According to r2SCAN+rVV10, Cs2CaMgAs2 (P-4m2) has a volume per atom of 33 Å^3/atom. According to r2SCAN, Nb4GaC2 (Cmcm) has a volume per atom of 14 Å^3/atom. At the r2SCAN level, ZrPd2Ag (Pmmn) shows a volume per atom of 17 Å^3/atom. According to r2SCAN, La3Mg2Co intermetallic (Cmmm, no. 65) has a volume per atom of 29 Å^3/atom. According to r2SCAN, V3WS6 (P6322) has a volume per atom of 16 Å^3/atom. At the r2SCAN level, Li2Cu2ZrS4 (C2/m) shows a volume per atom of 17 Å^3/atom. At the r2SCAN level, Fe5Co6Ge (Immm) shows a volume per atom of 12 Å^3/atom. According to r2SCAN, iridium phosphide (IrP4) (P2_1/c, no. 14) has a volume per atom of 16 Å^3/atom. At the r2SCAN level, barium thorium fluoride (Ba2ThF8) (I4/mmm, no. 139) shows a volume per atom of 21 Å^3/atom. At the r2SCAN level, Hf3CrAl3Ge2 (P-62m) shows a volume per atom of 17 Å^3/atom. According to r2SCAN, Ag3Au6Zn intermetallic (P2_1/m, no. 11) has a volume per atom of 17 Å^3/atom. Measurements on C7H11NO5 (P-1) find a volume of 9.05 Å³/atom (295 K, diffraction). According to r2SCAN+rVV10, C7H11NO5 (P-1, no. 2) has a volume per atom of 8 Å^3/atom. At the r2SCAN+U level, strontium cerium vanadium oxide (SrCe3V4O16) (P-4m2, no. 115) shows a volume per atom of 15 Å^3/atom. According to r2SCAN, barium indium silicide (BaInSi) (Imma, no. 74) has a volume per atom of 29 Å^3/atom. According to r2SCAN, Sr2Cu2Sn intermetallic (Immm, no. 71) has a volume per atom of 25 Å^3/atom. At the r2SCAN level, FeCo4Zn (Cmmm) shows a volume per atom of 11 Å^3/atom. According to r2SCAN, Sr2HTeF (I-4m2, no. 119) has a volume per atom of 23 Å^3/atom. According to r2SCAN+rVV10, CaPbZnCl6 (P-31c) has a volume per atom of 26 Å^3/atom. According to r2SCAN, Sr2Co2As2N (C2/m, no. 12) has a volume per atom of 19 Å^3/atom. At the r2SCAN level, Ba3Pt7Ag2 intermetallic (R-3m, no. 166) shows a volume per atom of 21 Å^3/atom. According to r2SCAN, CaNi2Sn2 (I4/mmm) has a volume per atom of 20 Å^3/atom. Experimentally, CuMoO4 (P-1) has a volume of 11.13 Å³/atom (diffraction). At the r2SCAN+U level, copper molybdenum oxide (CuMoO4) (P2_1/c, no. 14) shows a volume per atom of 13 Å^3/atom. According to r2SCAN+rVV10, barium rhodium arsenide (Ba6Rh2As) (C2/m, no. 12) has a volume per atom of 37 Å^3/atom. According to r2SCAN, Co4RuGa5 (P4/mmm) has a volume per atom of 12 Å^3/atom. At the r2SCAN level, cesium mercury fluoride (Cs2HgF6) (P6_3mc, no. 186) shows a volume per atom of 20 Å^3/atom. At the r2SCAN level, K2Cm2Ti3O10 (I4/mmm) shows a volume per atom of 13 Å^3/atom. At the r2SCAN+rVV10 level, AuGaTe2 (I-42d) shows a volume per atom of 30 Å^3/atom. According to r2SCAN, Mg3Rh2In7 (C2/c) has a volume per atom of 22 Å^3/atom. At the r2SCAN level, NaZnGaF6 (P-31c) shows a volume per atom of 12 Å^3/atom. According to r2SCAN, Ti5In2Bi intermetallic (I4/mmm, no. 139) has a volume per atom of 19 Å^3/atom. At the r2SCAN level, yttrium iridium palladium silicide (Y2IrPdSi4) (Amm2, no. 38) shows a volume per atom of 18 Å^3/atom. According to r2SCAN+rVV10, calcium gallium selenide (CaGa4Se7) (Pmn2_1, no. 31) has a volume per atom of 27 Å^3/atom.